First-principles data

CsCl-type TiRu by GGA-PBEsol -> cell length a 3.046 Å, volumetric mass density 8.749 g/cc, average nearest-neighbor distance 2.638 Å, minimum first-shell distance around Ti 2.638 Å, d_max from Ti to its first coordination shell 2.638 Å [experiment: a = 3.067 Å (B2)]
AlB2-type MgB2, ε_[0001] = -0.8%, uniaxial by GGA-PBEsol -> cell length a 3.067 Å, lattice parameter c 3.464 Å, volumetric mass density 2.703 g/cc, average nearest-neighbor distance 2.006 Å, minimum first-shell distance around Mg 2.477 Å, d_max from Mg to its first coordination shell 2.477 Å [experiment: unstrained MgB2 (P6/mmm): density 2.63 g/cm³ (X-ray density); unstrained MgB2 (hexagonal, P6/mmm): a = 3.086, c = 3.525 Å (polycrystal, powder XRD)]
lime (CaO) by GGA-PBEsol -> cell length a 4.768 Å, volumetric mass density 3.436 g/cc, average nearest-neighbor distance 2.384 Å [experiment: a = 4.81 Å (powder, X-ray diffraction), density 3.32 g/cm³ (theoretical density)]
hexagonal Zr2CN (P-6m2) by GGA-PBEsol -> cell length a 3.214 Å, lattice parameter c 10.98 Å, volumetric mass density 7.047 g/cc, average nearest-neighbor distance 2.283 Å